DFT results

HSE06 run on LiGaSe2 [Pna21] finished: calculated direct band gap = 3.19 eV; vs lab value: band gap = 3.34 eV (single crystal, 298 K)
revTPSS run on rock-salt CsH [Fm-3m] finished: aggregate shear modulus = 7.02 GPa, polycrystalline Young's modulus E = 16.8 GPa, polycrystalline Poisson's ratio ν = 0.199, elastic modulus C11 = 23.0 GPa, elastic modulus C12 = 2.5 GPa, elastic modulus C13 = 2.5 GPa
LAK run on spinel CuRh2S4 finished: longitudinal acoustic velocity (vL) = 5.27 km s⁻¹, transverse sound velocity = 2.47 km s⁻¹, Debye temperature θD = 316 K
rev-vdW-DF2 run on CaZn2N2 [P-3m1] finished: lattice parameter a = 3.447 angstrom, c lattice constant = 5.984 angstrom; vs lab value: a = 3.464, c = 6.01 Å (powder X-ray diffraction)